At the BEEF-vdW level, intermetallic CoAgAl₆ [R3̄, rhombohedral] shows an atomic volume of 19.0 Å3/atom. According to rVV10, C₈H₄Cl₂N₂ [C2/c, monoclinic] has an atomic volume of 11.9 Å3/atom. Measurements on C8H4Cl2N2 (C2/c) find a volume of 12.25 Å³/atom (120 K, diffraction). According to r2SCAN, ordered Sr₀.₂₅Ca₁.₇₅Ni [P1, triclinic] (+3% isotropic strain within the (100) plane) has an atomic volume of 31.1 Å3/atom. At the r2SCAN level, molybdenum cobalt germanide (MoCoGe) [P6₃mc, hexagonal] (under 6 GPa) shows an atomic volume of 13.1 Å3/atom. At the PBEsol level, GeSi4C [Imm2] (+1.6% uniaxial strain along [010]) shows an atomic volume of 17.0 Å3/atom. At the LDA level, palladium lead phosphide (Pd₅PbP) [P4/mmm, tetragonal] shows an atomic volume of 15.4 Å3/atom. At the LAK level, MgAgPS₂O₂ [C2, monoclinic] shows an atomic volume of 19.1 Å3/atom. According to PBEsol, Cu3AsSe4 [I-42m] has an atomic volume of 21.0 Å3/atom. According to PBEsol, intermetallic NbCu₃ [Fm3̄m, cubic] has an atomic volume of 13.0 Å3/atom. At the HSE12s level, Pb₄CdZnSr₄O₂S₁₂ [P4̄, tetragonal] shows an atomic volume of 26.3 Å3/atom. According to SevenNet-0 (machine-learned potential), Hf₄Si₂CP [P3̄m1, trigonal] has an atomic volume of 17.0 Å3/atom. According to PBEsol, wolframite-type ScTaO4 [P2/c] has an atomic volume of 11.6 Å3/atom. At the PBEsol level, intermetallic NbMnFe [Imma, orthorhombic] shows an atomic volume of 12.5 Å3/atom. At the BKS (force field) level, stishovite (SiO2) [P42/mnm] shows an atomic volume of 7.6 Å3/atom. Measurements on SiO2 (P42/mnm) find a volume of 7.75 Å³/atom (diffraction). At the PBEsol level, NaAc2FeSe6 [Fm-3m] shows an atomic volume of 23.7 Å3/atom. At the PET-MAD-S 1.6 (machine-learned potential) level, Rh3Pt4 [Immm] (+1.2% uniaxial strain along [001]) shows an atomic volume of 14.7 Å3/atom. According to rev-vdW-DF2, ordered Zr₀.₂₅Ti₀.₇₅S₂ [R3̄m, rhombohedral] has an atomic volume of 20.4 Å3/atom. At the r2SCAN+D3(BJ)-ATM level, CH7N7O4 [Pc] (at 3 GPa) shows an atomic volume of 8.0 Å3/atom. In experiments on CH7N7O4 (Pc) at ambient pressure, the volume is 9.59 Å³/atom (293 K, diffraction). According to MS2, LiLuNiPb [F-43m] (+1% biaxial strain in the (001) plane) has an atomic volume of 17.0 Å3/atom. According to PBEsol, KO₃Br [P2₁/m, monoclinic] has an atomic volume of 18.4 Å3/atom. Measurements on KO3Br (R3m) find a volume of 16.95 Å³/atom (diffraction). According to SevenNet-0+D3(BJ) (machine-learned potential), zinc cadmium niobium nitride (ZnCdNbN₃) [Cm, monoclinic] has an atomic volume of 14.1 Å3/atom. According to SG4, molybdenum hafnium carbide (Mo₂Hf₂C₃) [R3m, rhombohedral] has an atomic volume of 12.4 Å3/atom. At the r2SCAN level, Cd8SeS3Te4 [Pm] (at 1 GPa) shows an atomic volume of 29.9 Å3/atom. According to EAM (force field), AuCu5 [Pmmn] (+0.75% uniaxial strain along [001]) has an atomic volume of 12.6 Å3/atom.